According to DFT (PBE), ordered In₀.₁₂₅Al₀.₈₇₅N (#6) (remark: without LO-TO splitting) has a highest Γ-point phonon frequency of 804 cm-1.

According to DFT (PBEsol), InAlO₃ (#167) has a formation energy of -2.3 eV atom⁻¹.

According to PW91, paraelectric LiNbO₃ (remark: doubtful: it includes the strain energy of another functional's geometry) has a relative energy vs. the R3c polymorph of 27.38 meV/atom.

According to DFT-LDA, Ru₃Rh (#221) has an electronic density of states near the Fermi level (within about 0.2 eV) of 0.932 states/eV per atom and an average v_F of 6.397 10⁵ m/s.

At the MACE-MPA-0 (machine-learned potential) level, FePdNi (#44) shows a Hill-averaged shear modulus G_H of 67.95 GPa, an E_Hill of 180.1 GPa, a Poisson's ratio (Hill) of 0.325, a polycrystalline longitudinal sound velocity of 5.288 km/s, a S-wave velocity of the polycrystalline material of 2.691 km/s and a Θ_D (elastic) of 381.5 K.

At the DFT (PBEsol) level, ordered Mg₀.₅Zn₀.₅Te (#115) shows a lowest zone-centre optic mode frequency (negative when imaginary) of 52.88 cm-1, a mean high-frequency relative permittivity of 7.161 and an orientationally averaged refractive index in the long-wavelength limit of 2.676.

According to HSE06 hybrid DFT, PbTiCl6 (Pmma) has a calculated band gap of 0.0 eV.

At the DFT (PBEsol) level, ordered ZnS₀.₅Se₀.₅ (#156) (remark: without LO-TO splitting) shows a highest Γ-point phonon frequency of 302 cm-1.

At the SevenNet-0+D3(BJ) (machine-learned potential) level, CuSe2O5 (C2/c) (-1.5% biaxial strain in the (010) plane) (remark: not the ground state) shows a cell volume per atom of 13 Å³ per atom. Experiment gives unstrained CuSe2O5 (C2/c) a volume of 13.97 Å³/atom (292 K, diffraction).

According to Stillinger-Weber (force field), hexagonal CdTe has a single-crystal elastic constant C44 of 18.22 GPa, a Poisson's ratio (Hill) of 0.298, a polycrystalline longitudinal sound velocity of 3.435 km/s, a S-wave velocity of the polycrystalline material of 1.844 km/s and a Θ_D (elastic) of 189.3 K. In experiments on CdTe (F-43m), the Poisson's ratio is 0.4 and the Debye temperature is 160 K (calorimetric, limit T to 0 K). In experiments on CdTe (zincblende, F-43m), the longitudinal speed of sound is 3.4 km/s (300 K) and the transverse speed of sound is 1.7 km/s (300 K).

According to vdW-DF-C09, a sheet of VWMoS6 has a formation energy of -1.0 eV atom⁻¹.

At the DFT (PBE) level, MgSnN2 (P3m1) (on the lattice of MgGeN2) (remark: without LO-TO splitting) shows a highest Γ-point phonon frequency of 740 cm-1.